Simulation summary

α-V2O5, Ni_V center, 1 in 8 | evGW0@r²SCAN | theoretical widest gap near the Fermi level 2.642 eV | theoretical gap between filled and empty levels 2.642 eV; vs measured: undoped V2O5 (orthorhombic Pmmn): optical gap = 2.11 eV (powder, 300 K, UV-vis diffuse reflectance)
Hf3NiGe2 in Pnma, (100) surface, 10.6 Å film | HISS | theoretical band gap 0.00 eV
Ca4Au5Si3 in Cm, neutral C interstitial, 36-atom cell, from the pure elements | r2SCAN meta-GGA | formation energy 1.49 eV
Hf3Ta2NbN6 in P3m1, trigonal | HSEsol | density of states within about 0.4 eV of the Fermi level 0.221 states/eV per atom
TiPdNi4 in F-43m, cubic, Fe_Pd center, 1 in 4 | r2SCAN meta-GGA | lattice constant a 6.593 Å | mean distance from the doped site to its 16 nearest neighbours 2.752 Å | change in volume per atom 0.052 %
LaPdSi in P213, cubic | GGA-PBEsol | bulk modulus 99 GPa
SrCu2SnSb2 in P-3m1, trigonal, V_Sb[0] center, 24-atom cell | r²SCAN+SOC | density of states within about 0.4 eV of the Fermi level 0.370 states/eV per atom
Pd5Se4 in P21/c, monoclinic | r2SCAN meta-GGA | density of states within about 0.4 eV of the Fermi level 0.432 states/eV per atom | shear modulus (Hill average) 30.09 GPa | Young's modulus (Hill average) 82.76 GPa | Poisson's ratio (Hill average) 0.375 | longitudinal speed of sound in a polycrystal 4.256 km/s | transverse speed of sound in a polycrystal 1.903 km/s
LiSb3O8 in P21/c, monoclinic | HSE06 hybrid DFT | theoretical widest gap near the Fermi level 2.979 eV | theoretical gap between filled and empty levels 2.979 eV
Sc6AlGaO in F-43m, cubic | SevenNet-0 (machine-learned potential) | volume 18.5 Å³ per atom
ScNbPt2Sn2 in Pmn21, orthorhombic | GGA-PBEsol | volume 20.4 Å³ per atom
EuLaI4 in C2/c, monoclinic, Ti_Eu center, 1 in 4 | HSE06 hybrid DFT (remark: doubtful: it includes the strain energy of another functional's geometry) | substitution energy 3.10 eV
TcP3 in Pnma, (010) surface, 7.7 Å film | HISS | work function 4.70 eV
NiWO4 in P2/c, monoclinic, In_Ni center, 1 in 4 | r2SCAN meta-GGA (remark: not the ground state) | net spin moment of the cell 5 μB | largest spin moment on one atom 1.600 μB
TiNbMo in P3m1, trigonal, W_Mo center, 1 in 9 | r2SCAN meta-GGA | substitution energy 0.19 eV
Ti4Co7Ge6 in Im-3m, cubic | MS1 (remark: doubtful: the average over energy may be far from the value at the Fermi level itself, and can even change the other way) | density of states within about 0.4 eV of the Fermi level 0.776 states/eV per atom
Al5In3 in Amm2 | GGA-PBEsol | formation energy 0.17 eV per atom
VCu2 in I4/mmm, tetragonal | PET-OMat-S (machine-learned potential) (remark: without LO-TO splitting) | highest zone-center phonon 256 cm⁻¹
Mg3CdZn2S6 in Cm, Bi substituting for Mg (site 1 of 3), 1 in 9 | PET-OMat-S (machine-learned potential) | substitution energy 3.61 eV
Sc4WRu5 in P4/mmm, (110) surface, 8.9 Å film | HSE06 hybrid DFT | work function 4.12 eV
TaV3Pt4 in Fmm2 | GGA-PBEsol | formation energy -0.59 eV per atom
RuCuAl4 in I4/mmm | r2SCAN meta-GGA | density of states within about 0.4 eV of the Fermi level 0.434 states/eV per atom
Sc2SbBi(010) slab in Pbcm, orthorhombic, 3.6 Å film | v2-sregTM | theoretical smallest direct gap 0.477 eV
CdMg3ZnO5 in P1 | HSE06 hybrid DFT | onset of strong absorption (10 per μm) 4.126 eV | reflectance at 589 nm 8.225 % | refractive index at 589 nm 1.804 | extinction coefficient at 589 nm 0.000 | refractive index at 193 nm 1.835 | extinction coefficient at 193 nm 0.391